potassium lanthanum chromium oxide KLaCr$_{2}$O$_{6}$ (P4/mmm); PET-OMat-S (machine-learned potential) (remark: without LO-TO splitting); highest-frequency Γ mode without LO–TO splitting: 512 cm⁻¹
akimotoite (MgSiO3) (R-3); r2SCAN+rVV10 (remark: without LO-TO splitting); highest-frequency Γ mode without LO–TO splitting: 802 cm⁻¹ [expt.: highest zone-centre phonon = 802 cm⁻¹ (powder, 293 K, Raman spectroscopy)]
CdHgTe2 (P3m1), -1% biaxial strain in the (0001) plane; DFT-PBEsol (remark: without LO-TO splitting); highest-frequency Γ mode without LO–TO splitting: 147 cm⁻¹
δ-TaN (Fm-3m); DFT-PBE (remark: without LO-TO splitting); highest-frequency Γ mode without LO–TO splitting: 380 cm⁻¹
alpha-yttrium; DFT-PBEsol (remark: without LO-TO splitting); highest-frequency Γ mode without LO–TO splitting: 151 cm⁻¹
half-Heusler lithium zinc phosphide, +2% (001) biaxial strain, out-of-plane dimension fixed; DFT-PBE (remark: without LO-TO splitting); highest-frequency Γ mode without LO–TO splitting: 344 cm⁻¹ [expt.: unstrained LiZnP (F-43m): highest zone-centre phonon = 363 cm⁻¹ (Raman scattering)]
rhombohedral GeSe (R3m); AM05 (remark: without LO-TO splitting); highest-frequency Γ mode without LO–TO splitting: 135 cm⁻¹ [expt.: GeSe (gamma, hexagonal layered, P63mc): highest zone-centre phonon = 269 cm⁻¹ (Raman spectroscopy)]
titanium(IV) oxide-II; DFT-PBE (remark: without LO-TO splitting); highest-frequency Γ mode without LO–TO splitting: 784 cm⁻¹ [expt.: TiO2 (rutile, P42/mnm): highest zone-centre phonon = 826 cm⁻¹ (Raman)]
scandium lead titanium oxide Sc$_{2}$PbTiO$_{6}$ (Pmn2$_{1}$); MACE-MPA-0 (machine-learned potential) (remark: without LO-TO splitting); highest-frequency Γ mode without LO–TO splitting: 621 cm⁻¹
lanthanum copper indium oxide LaCu$_{2}$InO$_{4}$ (C2/m), -1% (001) biaxial strain; DFT-PBE (remark: without LO-TO splitting); highest-frequency Γ mode without LO–TO splitting: 635 cm⁻¹
tetragonal perovskite potassium metaniobate, +2.25% (001) biaxial strain, out-of-plane dimension fixed; DFT (LDA) (remark: without LO-TO splitting); highest-frequency Γ mode without LO–TO splitting: 534 cm⁻¹ [expt.: unstrained KNbO3 (orthorhombic perovskite, Amm2): highest zone-centre phonon = 602 cm⁻¹ (ceramic, 300 K, Raman scattering)]
B2 FeCo (Pm$\bar{3}$m), -1.2% (001) biaxial strain; DFT-PBEsol (remark: without LO-TO splitting); highest-frequency Γ mode without LO–TO splitting: 254 cm⁻¹
NaLaO$_{2}$ (sodium lanthanum oxide) (R$\bar{3}$m); DFT-PBE (remark: doubtful; without LO-TO splitting); highest-frequency Γ mode without LO–TO splitting: 414 cm⁻¹
In4GaAlAs6 (Cm); PET-MAD-S 1.6 (machine-learned potential) (remark: without LO-TO splitting); highest-frequency Γ mode without LO–TO splitting: 338 cm⁻¹
ordered In$_{0.75}$Ga$_{0.25}$ (Cmmm), at 4 gigapascals; PET-OMat-S (machine-learned potential) (remark: without LO-TO splitting); highest-frequency Γ mode without LO–TO splitting: 141 cm⁻¹
alpha-trigermanium tetranitride, -2.4% (0001) biaxial strain, out-of-plane dimension fixed; DFT-r2SCAN (remark: without LO-TO splitting); highest-frequency Γ mode without LO–TO splitting: 946 cm⁻¹ [expt.: unstrained Ge3N4 (Fd-3m): highest zone-centre phonon = 856 cm⁻¹ (powder, Raman spectroscopy)]
ZrC (zirconium(IV) carbide) (R3m); MACE-MPA-0 (machine-learned potential) (remark: without LO-TO splitting); highest-frequency Γ mode without LO–TO splitting: 519 cm⁻¹
TaNb2P3 (C2/m); PET-OMat-S (machine-learned potential) (remark: without LO-TO splitting); highest-frequency Γ mode without LO–TO splitting: 399 cm⁻¹
intermetallic TaCo$_{2}$ (Fd$\bar{3}$m); PET-OMat-S (machine-learned potential) (remark: without LO-TO splitting); highest-frequency Γ mode without LO–TO splitting: 357 cm⁻¹
SnGeTe2, sheet, +2% biaxial strain in its plane; DFT-PBEsol (remark: without LO-TO splitting); highest-frequency Γ mode without LO–TO splitting: 187 cm⁻¹
wurtzite aluminium nitride; DFT-r2SCAN (remark: without LO-TO splitting); highest-frequency Γ mode without LO–TO splitting: 740 cm⁻¹ [expt.: AlN (F-43m): highest zone-centre phonon = 646 cm⁻¹ (film, infrared spectroscopic ellipsometry)]
ilmenite-type lithium metatantalate (R$\bar{3}$); DFT (LDA) (remark: without LO-TO splitting); highest-frequency Γ mode without LO–TO splitting: 798 cm⁻¹
hexagonal diamond Si (P63/mmc), +2.4% uniaxial strain along [0001]; DFT (LDA) (remark: without LO-TO splitting); highest-frequency Γ mode without LO–TO splitting: 504 cm⁻¹ [expt.: unstrained Si (4-layer polytype, P63/mmc): highest zone-centre phonon = 516 cm⁻¹ (powder, Raman at room temperature)]
yttrium scandium nitride YSc$_{2}$N$_{3}$ (P$\bar{3}$m1), +2% strain along the [0001] axis, no transverse cell relaxation; DFT-r2SCAN (remark: without LO-TO splitting); highest-frequency Γ mode without LO–TO splitting: 621 cm⁻¹